{"compound": "galena (PbS)", "space_group": "Fm-3m", "method": "r2SCAN", "remark": "without LO-TO splitting", "top zone-centre optical mode [cm-1]": 41, "observed": "highest zone-centre phonon = 65 cm⁻¹ (at 300 K)"}
{"compound": "cubic perovskite BaZrO3", "system": "started as P4mm", "method": "SevenNet-l3i5 (machine-learned potential)", "energy relative to the P63/mmc phase [meV/atom]": -53.62}
{"compound": "ordered W0.5Mo0.5N", "space_group": "P63/mmc", "method": "r2SCAN", "electronic DOS in a window of about ±0.2 eV centered on the Fermi energy [states/eV per atom]": 0.313}
{"compound": "ordered W0.5Mo0.5C", "space_group": "P63/mmc", "system": "+1.5% biaxial strain in the (0001) plane", "method": "PBEsol", "strain perpendicular to the (0001) plane [%]": -0.663}
{"compound": "ordered W0.5Mo0.5O3", "system": "2D slab, +1% uniaxial strain in its plane, at right angles to a shortest lattice vector", "method": "PET-OMAD-S (machine-learned potential)", "total energy per atom referenced to zero strain [meV/atom]": 0.796, "σ2D (uniaxial, tensile positive) [N/m]": 1.233}
{"compound": "NiPt", "space_group": "R-3m", "method": "PBE", "volume per atom [Å³ per atom]": 13.6}
{"compound": "ordered AlP0.2Sb0.8", "space_group": "R3m", "method": "PET-OMat-S (machine-learned potential)", "formation energy [eV/atom]": -0.19}
{"compound": "NbSiC2", "space_group": "P3m1", "method": "MACE-MPA-0 (machine-learned potential)", "elastic constant C11 [GPa]": 240.7, "elastic constant C12 [GPa]": 108.0, "elastic constant C13 [GPa]": 98.29, "elastic constant C33 [GPa]": 265.4, "elastic constant C44 [GPa]": -8.40}
{"compound": "AlB3N3Sb", "space_group": "Pmm2", "method": "LDA", "remark": "doubtful", "electronic DOS in a window of about ±0.2 eV centered on the Fermi energy [states/eV per atom]": 0.199}
{"compound": "ordered Hf0.25Zr0.5Ti0.25O2", "space_group": "Cmmm", "method": "PBEsol", "calculated minimum direct band gap [eV]": 2.505}
{"compound": "Fe", "space_group": "Fm-3m", "system": "no spin", "method": "PBEsol", "electronic DOS in a window of about ±0.4 eV centered on the Fermi energy [states/eV per atom]": 1.654, "energy relative to the ferromagnetically initialized state [meV per Fe atom]": 0.15}
{"compound": "SnPtS3Se", "space_group": "P3m1", "system": "-0.8% biaxial strain in the (0001) plane", "method": "HSE06@PBE", "calculated bandgap energy [eV]": 1.27}
{"compound": "2H delafossite CuAlO2", "system": "+1% biaxial strain in the (0001) plane", "method": "PBEsol", "total energy per atom referenced to zero strain [meV/atom]": 1.550}
{"compound": "MgZnGe2O6", "space_group": "R3", "system": "+1.6% uniaxial strain along [0001], other dimensions held", "method": "PBEsol", "avg. NN distance rNN [Å]": 1.916, "minimum first-shell coordination distance d_min of Zn [Å]": 1.996, "longest Zn bond length in the first coordination shell [Å]": 1.996}
{"compound": "ordered CdSe0.25Te0.75", "space_group": "P3m1", "system": "+1% biaxial strain in the (0001) plane", "method": "bond-order (force field)", "total energy per atom referenced to zero strain [meV/atom]": 1.451, "average in-plane stress (tensile positive) [GPa]": 0.734}
{"compound": "fcc Sr", "method": "r2SCAN", "Poisson's ratio (Voigt–Reuss–Hill average)": 0.299, "observed": "Poisson's ratio = 0.28 (α (A1), 298 K)"}
{"compound": "ordered AlP0.25As0.75", "space_group": "Amm2", "method": "LDA", "directionally averaged hole effective mass (harmonic mean) [m_e]": 0.249}
{"compound": "KNbO3", "space_group": "Pm-3m", "system": "-0.8% uniaxial strain along [111]", "method": "PBE", "remark": "doubtful", "directionally averaged hole effective mass (harmonic mean) [m_e]": 1.516}
{"compound": "ordered Hg0.25Zn0.75S", "space_group": "Cm", "method": "SevenNet-0 (machine-learned potential)", "volume per atom [Å³ per atom]": 21.8}
{"compound": "Hf3SnO8", "space_group": "Immm", "method": "PBEsol", "mass per unit volume [g/cm^3]": 8.776, "avg. NN distance rNN [Å]": 2.071, "a-axis length [Å]": 6.404, "cell length b [Å]": 6.779, "cell length c [Å]": 6.818, "mean bond length between the Sn site and its 6 nearest neighbours [Å]": 2.079}
{"compound": "CsK3Cl4", "space_group": "R-3m", "system": "-1.6% uniaxial strain along [11-20]", "method": "PBE+D3(BJ)", "calculated minimum direct band gap [eV]": 4.894}
{"compound": "TiSiO4", "space_group": "Cmmm", "system": "+1.6% biaxial strain in the (010) plane", "method": "HSE06", "calculated bandgap energy [eV]": 2.60}
{"compound": "AlTiGeN", "space_group": "P-6m2", "system": "at 3 GPa", "method": "rev-vdW-DF2", "a-axis length [Å]": 3.049, "cell length c [Å]": 15.37, "mass per unit volume [g/cm^3]": 4.332, "avg. NN distance rNN [Å]": 2.348, "minimum first-shell coordination distance d_min of Ti [Å]": 1.911, "longest Ti bond length in the first coordination shell [Å]": 1.911}
{"compound": "ordered In0.5Al0.5P0.5Sb0.375As0.125", "space_group": "R3m", "system": "+1% biaxial strain in the (0001) plane", "method": "PET-MAD-S 1.6 (machine-learned potential)", "volume per atom [Å³ per atom]": 27.0}